Calculated properties

At the PW91 level, the (11-20) surface of ZnSnAsSb (space group R3m, #160) (thickness t = 6.4 Å) (remark: doubtful) shows a density of states within about 0.2 eV of the Fermi level of 0.269 states/eV per atom.

According to DFT (PBE), a two-dimensional (2D) nanosheet of Al₅InGa₂Se₈ has an energy of mixing from In3GaSe4 and Al3GaSe4 as such sheets of -5.595 meV/atom.

According to DFT (PBE), a (110) thin film of PbBi (≈12-Å-thick layer, film plane {100} in the underlying cubic frame) has a work function of 3.79 eV.

At the DFT (PBEsol) level, a two-dimensional (2D) nanosheet of AsNbS₄ (space group Cm, #8) (number of layers: 2) (remark: doubtful) shows a work function of 6.00 eV.

According to DFT (PBEsol), L11 NiCu (remark: doubtful) has a spin polarisation near the Fermi level of -16.79 % and a largest spin moment on one atom of 0.183 μB.

At the PBE+D3(BJ) level, Ge_Ga (site 2 of 2) in In₃GaTeSe₃ (space group P3m1, #156) (16.7% Ge-doped) shows a lattice constant a of 4.052 Å, a lattice constant c of 33.45 Å, a mean distance from the doped site to its 4 nearest neighbours of 2.693 Å and a change in volume per atom of 0.374 %.

When MgS (Fm-3m) is measured, the volume is 17.61 Å³/atom (diffraction). According to RPBE+D3, rock-salt MgS has a volume of 17.5 Å³ per atom.

At the GLLB-SC level, a neutral Ga-on-Al antisite in InGa2AlO6 (space group R3) (40-atom cell) shows a calculated widest gap near the Fermi level of 4.817 eV and a calculated gap between filled and empty levels of 4.817 eV.

According to WC, Ni3Zn3Ge2 (space group Pmm2) has a density of states within about 0.4 eV of the Fermi level of 0.427 states/eV per atom.

At the WC level, the (010) surface of Cu₂Al₅ (space group P-1, #2) (thickness t = 17.0 Å) shows a density of states within about 0.2 eV of the Fermi level of 0.408 states/eV per atom.

At the DFT (LDA) level, the (110) surface of TiTaNb2C4 (space group P4mm) (11.1 Å film) (remark: doubtful: it includes the strain energy of another functional's geometry) shows a surface energy of 2.03 J/m².

According to DFT (PBE), the (100) surface of YAl₃N₄ (space group C2/m, #12) (thickness t = 14.8 Å) has an electron affinity of 2.50 eV.

According to DFT (PBE), a (0001) thin film of Sb (around 15 angstroms thick, outermost antimony swapped out for germanium) has a calculated band gap of 0.00 eV.

At the DFT (LDA) level, a two-dimensional (2D) nanosheet of tungstenite (WS₂) (space group P6₃/mmc, #194) (1-layer) shows a cleavage energy of 0.20 J/m².

According to PET-MAD-S 1.6 (machine-learned potential), neutral V_N in Ta₄N₄SeS₃ (space group I4mm, #107) (vs. pure elements, 24 atoms/cell) has a formation energy of 2.19 eV.

At the DFT (PBEsol) level, a sheet of HfSSe (space group C2/m) (1 layer) shows an ionization energy of 5.80 eV.

According to DFT (PBE), LuZrPtAu₃ (space group Cm, #8) has a mean distance from Au to its 10 nearest neighbours of 2.967 Å and a mean distance from Pt to its 10 nearest neighbours of 2.926 Å.

According to DFT (r2SCAN), Ga_Si (site 1 of 2) in Ge₃Si₂C (space group P3m1, #156) (1/8 substitution) has a density of states within about 0.4 eV of the Fermi level of 0.110 states/eV per atom.

According to DFT (PBE), neutral V_Ta in M'-type YTaO₄ (vs. pure elements, 24 atoms/cell) (remark: doubtful) has a formation energy of 17.50 eV.

At the DFT (PBEsol) level, V6BiSb3 (space group R3m) shows a volume of 17.5 Å³ per atom.

At the DFT (PBE) level, Ge_Ga in GaBSb₂ (space group R3m, #160) (25% Ge-doped) shows a lattice constant a of 4.037 Å, a lattice constant c of 20.48 Å, a mean distance from the doped site to its 4 nearest neighbours of 2.663 Å and a change in volume per atom of 0.662 %.

At the MACE-MPA-0 (machine-learned potential) level, Pb_In in ScInAlN₃ (space group P3m1, #156) (1/4 substitution) shows a substitution energy of 2.16 eV.

According to PBE+D3(BJ), ordered TiS₀.₅Se₁.₅ (space group P3m1, #156) has a lattice constant a of 3.447 Å and a lattice constant c of 11.60 Å.

According to PBE+D3(BJ), Hf₄PtS₈Se₂ (space group Cm, #8) has a lattice constant a of 21.30 Å, a lattice constant b of 3.619 Å, a lattice constant c of 8.669 Å, a density of 6.790 g/cm³, a mean distance to the nearest neighbour of 2.511 Å and a β of the conventional cell of 104.4 °.

At the DFT (PBEsol) level, neutral V_Be in beta-BeO (supercell of 32 atoms, under beryllium-rich conditions) shows a formation energy of 8.95 eV.

At the DFT (PBE) level, the (11-20) surface of Al₂CS (space group P3m1, #156) (thickness t = 3.5 Å) shows an electron affinity of 3.45 eV.

At the PET-OMat-S (machine-learned potential) level, the (001) surface of pyrite-type SiP₂ (thickness t = 8.5 Å) shows a surface energy of 0.51 J/m².

At the DFT (LDA) level, the (110) surface of MnNiAl₂ (space group P4/mmm, #123) (thickness t = 7.9 Å) shows a density of states within about 0.2 eV of the Fermi level of 0.591 states/eV per atom, a spin polarisation near the Fermi level of -26.20 % and a largest spin moment on one atom of 2.804 μB.

At the DFT (PBEsol) level, neutral V_C (next to 3 Nb and 3 Zr) in Zr₃NbC₄ (space group R-3m, #166) (vs. pure elements, 32 atoms/cell) shows a formation energy of 0.97 eV.

According to DFT (LDA), AlVC2 (space group P63mc) (remark: doubtful: it includes the strain energy of another functional's geometry) has a formation energy of 0.18 eV per atom.

According to DFT (PBEsol), the (010) surface of HfZrTiN₃ (space group Imm2, #44) (thickness t = 8.9 Å) has a density of states within about 0.2 eV of the Fermi level of 0.455 states/eV per atom.

According to MACE-MPA-0 (machine-learned potential), the (100) surface of ordered MoAs₀.₅P₀.₅ (space group Pmn2₁, #31) (thickness t = 6.6 Å) has a surface energy of 1.72 J/m².